r2SCAN+D3(BJ) run on C1 S2 (Pnma, #62) finished: density = 1.623 g/cc, average nearest-neighbour interatomic distance = 1.552 Å, unit-cell edge length b = 6.523 Å, lattice parameter c = 5.685 Å, mean first-shell distance at the S site = 1.552 Å [expt.: C1 S2 (phase not stated): density 1.5539 g/cm³ (157.5 K)]
DFT (r2SCAN) run on Ag2 Cu1 Ni5 Ru4 (Cm, #8), ordered Cm structure with 33% unlike-atom pairs finished: density = 10.29 g/cc, average nearest-neighbour interatomic distance = 2.563 Å, lattice parameter along the a axis = 5.289 Å, unit-cell edge length b = 8.608 Å, lattice parameter c = 7.053 Å, lattice parameter β (conventional cell) = 100.8 degrees
hybrid DFT (HSE06) run on SnGe2C4Si (Ama2) finished: density = 5.703 g/cc, average nearest-neighbour interatomic distance = 1.940 Å, lattice parameter along the a axis = 6.532 Å, unit-cell edge length b = 6.542 Å, lattice parameter c = 9.269 Å
DFT (r2SCAN) run on PdIn (Pm-3m), +1.2% biaxial strain in the (110) plane finished: density = 10.38 g/cc, average nearest-neighbour interatomic distance = 2.820 Å, shortest In nearest-neighbour distance = 2.820 Å, d_max from In to its first coordination shell = 2.867 Å, out-of-plane strain normal to (110) = -1.312 %
DFT (r2SCAN) run on Ba1 Bi1 S1 Se1 (R3m, #160) finished: density = 6.247 g/cc, average nearest-neighbour interatomic distance = 3.068 Å, lattice parameter along the a axis = 4.730 Å, average of the 6 shortest interatomic distances from the Ba site = 3.267 Å
DFT (r2SCAN) run on Mg5 Pt3 (Cmmm, #65) finished: density = 8.930 g/cc, average nearest-neighbour interatomic distance = 2.735 Å, unit-cell edge length b = 8.681 Å, lattice parameter c = 4.312 Å, mean first-shell distance at the Pt site = 2.792 Å
DFT (PBEsol) run on Ag1 Co1 Ni1 Rh1 (Cmm2, #35) finished: density = 10.38 g/cc, average nearest-neighbour interatomic distance = 2.449 Å, lattice parameter along the a axis = 2.720 Å, unit-cell edge length b = 4.404 Å, lattice parameter c = 8.771 Å, average of the 12 shortest interatomic distances from the Co site = 2.640 Å
DFT (r2SCAN) run on Al6 Cu1 Sb2 (P-62m, #189) finished: density = 4.475 g/cc, average nearest-neighbour interatomic distance = 2.589 Å, lattice parameter along the a axis = 7.134 Å, lattice parameter c = 3.949 Å, mean first-shell distance at the Al site = 2.945 Å
DFT (r2SCAN) run on C5 Si4 Ta1 (P3m1, #156) finished: density = 5.279 g/cc, average nearest-neighbour interatomic distance = 1.913 Å, lattice parameter along the a axis = 3.129 Å, lattice parameter c = 13.11 Å, average of the 4 shortest interatomic distances from the Ta site = 2.065 Å
DFT (r2SCAN) run on Cd1 Pt6 Sc1 (P4/mmm, #123) finished: density = 17.34 g/cc, average nearest-neighbour interatomic distance = 2.803 Å, lattice parameter along the a axis = 3.987 Å, lattice parameter c = 8.000 Å, average of the 12 shortest interatomic distances from the Cd site = 2.839 Å
r2SCAN+D3(BJ) run on Bi4Sn3O12 (I4/mmm) finished: density = 8.880 g/cc, average nearest-neighbour interatomic distance = 2.113 Å, lattice parameter along the a axis = 3.927 Å, lattice parameter c = 33.57 Å, mean first-shell distance at the Sn site = 2.008 Å
hybrid DFT (HSE06) run on Lu2 Nb1 O8 V1 (I-4m2, #119) finished: density = 6.361 g/cc, average nearest-neighbour interatomic distance = 1.848 Å, lattice parameter along the a axis = 7.112 Å, lattice parameter c = 6.418 Å, average of the 8 shortest interatomic distances from the Lu site = 2.362 Å
DFT (r2SCAN) run on Mg1 Ni1 Sc2 (P4/mmm, #123) finished: density = 3.637 g/cc, average nearest-neighbour interatomic distance = 2.823 Å, lattice parameter along the a axis = 3.162 Å, lattice parameter c = 7.895 Å, average of the 8 shortest interatomic distances from the Ni site = 2.709 Å
DFT (PBEsol) run on Gd1 I3 O9 (P2_1/c, #14) finished: density = 6.029 g/cc, average nearest-neighbour interatomic distance = 1.882 Å, lattice parameter along the a axis = 8.695 Å, unit-cell edge length b = 5.805 Å, lattice parameter c = 16.40 Å, lattice parameter β (conventional cell) = 114.8 degrees [expt.: density 5.7 g/cm³ (single crystal), a = 8.761, b = 5.908 Å (single crystal, single-crystal X-ray diffraction, on the paper's own axes)]
DFT (r2SCAN) run on Ru5 W2 (R-3m, #166) finished: density = 14.50 g/cc, average nearest-neighbour interatomic distance = 2.700 Å, lattice parameter along the a axis = 2.727 Å, lattice parameter c = 46.60 Å, average of the 12 shortest interatomic distances from the W site = 2.733 Å
DFT (r2SCAN) run on Sn4C2TeSe (P-6m2) finished: density = 7.217 g/cc, average nearest-neighbour interatomic distance = 2.627 Å, lattice parameter along the a axis = 3.731 Å, lattice parameter c = 13.47 Å, average of the 3 shortest interatomic distances from the Sn site = 2.504 Å
DFT (r2SCAN) run on ordered ZnSe0.2Te0.8 (I-4m2, #119) finished: density = 5.567 g/cc, average nearest-neighbour interatomic distance = 2.597 Å, lattice parameter along the a axis = 4.268 Å, lattice parameter c = 30.01 Å, average of the 4 shortest interatomic distances from the Zn site = 2.610 Å
DFT (PBEsol) run on Al1 Co8 Fe4 Si3 (Pm-3m, #221), (001) plane strained biaxially by -1.5% finished: density = 7.827 g/cc, average nearest-neighbour interatomic distance = 2.388 Å, shortest Fe nearest-neighbour distance = 2.371 Å, d_max from Fe to its first coordination shell = 2.419 Å, out-of-plane strain normal to (001) = 2.229 %
DFT (r2SCAN) run on Cd3 Hg1 S3 Se1 (P4/mmm, #123) finished: density = 6.964 g/cc, average nearest-neighbour interatomic distance = 2.753 Å, lattice parameter along the a axis = 5.557 Å, lattice parameter c = 5.505 Å, average of the 6 shortest interatomic distances from the Hg site = 2.770 Å
DFT (r2SCAN) run on As2 Ca4 Cl1 I1 (R3m, #160), ordered R3m structure with 10% unlike-atom pairs finished: density = 3.376 g/cc, average nearest-neighbour interatomic distance = 2.949 Å, lattice parameter along the a axis = 4.369 Å, lattice parameter c = 84.34 Å
DFT (PBEsol) run on Fe4 Ga1 Ni2 Pb1 (P-4m2, #115) finished: density = 10.24 g/cc, average nearest-neighbour interatomic distance = 2.495 Å, lattice parameter along the a axis = 3.949 Å, lattice parameter c = 6.421 Å, average of the 14 shortest interatomic distances from the Pb site = 2.766 Å
DFT (r2SCAN) run on Cr2 Li3 Mg1 Pd18 (I4mm, #107) (remark: not the ground state) finished: density = 9.786 g/cc, average nearest-neighbour interatomic distance = 2.727 Å, lattice parameter along the a axis = 5.492 Å, lattice parameter c = 23.23 Å, average of the 12 shortest interatomic distances from the Cr site = 2.744 Å
r2SCAN+rVV10 run on C3H6MoN2O6 (P2_1/m, #11), under 4.5 GPa finished: density = 2.744 g/cc, average nearest-neighbour interatomic distance = 1.217 Å, shortest H nearest-neighbour distance = 0.978 Å, d_max from H to its first coordination shell = 1.077 Å, ΔV/V = -14.86 %
DFT (r2SCAN) run on Co1 Ga3 Ni12 (P4/mmm, #123) finished: density = 9.201 g/cc, average nearest-neighbour interatomic distance = 2.480 Å, lattice parameter along the a axis = 3.523 Å, lattice parameter c = 14.14 Å, average of the 12 shortest interatomic distances from the Co site = 2.471 Å